With rev-vdW-DF2, we obtain for Pb2CGe in P3m1 (at 1 GPa) a lattice constant a of 3.596 angstrom, a c of 25.35 angstrom, a density of 8.755 g/cm^3, a mean NN distance of 2.559 angstrom, a minimum distance from Ge to its nearest neighbors of 2.819 angstrom and a d_max from Ge to its first coordination shell of 3.220 angstrom.

With PET-MAD-S 1.6 (machine-learned potential), we obtain for Na4BaS2Br2 in P4/mmm a wavenumber of the lowest-lying optical phonon at the Brillouin zone centre (negative if imaginary) of 22.24 cm-1.

Calculations on AgInPBr in I212121 with DFT (PBEsol) yield a lattice constant a of 6.060 angstrom, a lattice parameter b of 6.268 angstrom, a c of 11.63 angstrom, a density of 5.015 g/cm^3, a mean NN distance of 2.511 angstrom and a minimum distance from P to its nearest neighbors of 2.391 angstrom.

Calculations on LaLuO3 in P3m1 with MACE-MPA-0 (machine-learned potential) yield an atomic volume of 14.6 A^3/atom.

When ZrN (Fm-3m) is measured, the formation enthalpy is -365.3 kJ/mol (fcc metal lattice, 298 K). With MS2, we obtain for rocksalt ZrN a ΔEf of -1.88 eV per atom.

With DFT (LDA), we obtain for monoclinic SnNbS2Se2 in P2/m, #10 (biaxially strained by -1.6% in the (100) plane) an atomic volume of 21.8 A^3/atom.

Calculations on a two-dimensional crystal of WMoTe4 (tungsten molybdenum telluride) (biaxial in-plane strain ε = +1.6%) with hybrid DFT (HSE06) yield a computed lowest direct band-gap energy E_dir of 1.390 eV.

Calculations on MnP-type FeAs in Pnma (+0.75% biaxial strain in the (100) plane) with DFT (PBEsol) yield a d_max from As to its first coordination shell of 2.470 angstrom and an ε⊥ (normal to the (100) plane) of -0.589 %.

With hybrid DFT (HSE06), we obtain for trigonal PbAs2O6 in P-31m, #162 a computed lowest direct band-gap energy E_dir of 4.099 eV.

Calculations on hexagonal Zn4InScO7 (zinc indium scandium oxide) in P63/mmc, #194 with SevenNet-l3i5 (machine-learned potential) yield a ΔEf of -1.83 eV per atom.

With DFT (PBEsol), we obtain for YSc2InN4 in I-4m2 a lattice constant a of 4.628 angstrom, a c of 9.241 angstrom, a density of 5.867 g/cm^3 and a mean NN distance of 2.241 angstrom.

Calculations on ZnSiAsSb in R3m (-1% biaxial strain in the (0001) plane) with PBE+D3(BJ) yield a density of states within about 0.2 eV of the Fermi energy of 0.345 states/eV per atom and an average vF of 4.441 10⁵ m/s.

Calculations on tetragonal ZrMoRu2N2 (zirconium molybdenum ruthenium nitride) in P4mm, #99 (at 6 GPa) with MACE-MPA-0 (machine-learned potential) (remark: doubtful: it relaxed to a cell whose proportions differ from the given one's by over 8%) yield an atomic volume of 12.6 A^3/atom.

Calculations on tetragonal intermetallic YCu4Al8 in I4/mmm, #139 with DFT (PBEsol) yield a density of states within about 0.4 eV of the Fermi energy of 0.266 states/eV per atom.

Calculations on WMoSe3Te in P3m1 (-1.5% uniaxial strain along [1-100]) with HSE06@PBE yield a computed lowest direct band-gap energy E_dir of 1.347 eV.

With DFT (PBEsol), we obtain for vacancy-ordered double perovskite SnCs2Cl6 (+1.5% (001) biaxial strain, out-of-plane dimension fixed) an elastic strain energy of 0.925 meV per atom and a ⟨σ∥⟩ (tension positive) of 0.325 GPa.

Calculations on monoclinic Ir3ZrSi3Ge in Pm, #6 with PET-MAD-S 1.6 (machine-learned potential) yield a bulk elastic modulus of 158 GPa.

With DFT (PBEsol), we obtain for tetragonal BiScO2Se in I4mm, #107 a ΔEf of -1.98 eV per atom.

Calculations on tetragonal Cu3Sr2O4Cl2 in I4/mmm, #139 (same cell size and shape as Sr2Cu3O4Br2) with DFT (PBEsol) yield a mean NN distance of 2.274 angstrom and an average distance from the Cl site to its 6 nearest neighbors of 3.198 angstrom.

Calculations on monoclinic ZrMo2N3 (zirconium molybdenum nitride) in C2/m, #12 with DFT (PBE) yield a density of states within about 0.4 eV of the Fermi energy of 0.516 states/eV per atom.

With DFT (LDA), we obtain for orthorhombic PtGe2 (platinum germanide) in Cmce, #64 (remark: without LO-TO splitting) a highest optical phonon frequency at Γ of 248 cm-1.

Calculations on tetragonal LiMg6InO8 (lithium magnesium indium oxide) in P4/mmm, #123 with DFT (PBE) yield a me* of 0.38 m_e.

In experiments on RuSi (P213), the band gap is 0.26 eV (electrical transport). Calculations on hexagonal RuSi (ruthenium silicide) in P63/mmc, #194 (wurtzite-type initial configuration) with SCAN yield a computed bandgap energy of 0.00 eV.

Experimentally, MoP (P-6m2) has a volume of 14.35 Å³/atom (diffraction). Calculations on MoP in P63/mmc with MACE-MPA-0 (machine-learned potential) yield an atomic volume of 14.2 A^3/atom.

Calculations on trigonal Hf2Zr3NbN6 (hafnium zirconium niobium nitride) in P3m1, #156 with PET-OMAD-S (machine-learned potential) yield a ΔEf of -1.83 eV per atom.

Calculations on a two-dimensional crystal of BSb (biaxial in-plane strain ε = +1%) with DFT (LDA) yield a wavenumber of the lowest-lying optical phonon at the Brillouin zone centre (negative if imaginary) of 134.0 cm-1.

With DFT (PBE), we obtain for WMoN2 in P3m1 a wavenumber of the lowest-lying optical phonon at the Brillouin zone centre (negative if imaginary) of 94.66 cm-1.

With PBE+D3(BJ), we obtain for rhombohedral InSbSe3 in R3m, #160 an atomic volume of 25.7 A^3/atom.

Calculations on orthorhombic RbAuSe (rubidium gold selenide) in Cmcm, #63 (under +4.5% shear between [001] and [010]) with DFT (PBE) (remark: without LO-TO splitting) yield a highest optical phonon frequency at Γ of 223 cm-1.

Calculations on tetragonal AuCuCo2As2 (gold copper cobalt arsenide) in P-4m2, #115 with PET-OMat-S (machine-learned potential) yield an atomic volume of 14.6 A^3/atom.

Calculations on a sheet of HfSnS2Se2 with DFT (LDA) yield a ΔEf of -0.84 eV per atom.

Calculations on cubic intermetallic VFe2Al in Fm-3m, #225 (-4.5% uniaxial deformation along [001]) with DFT (PBE) (remark: doubtful) yield a density of states within about 0.2 eV of the Fermi energy of 0.123 states/eV per atom.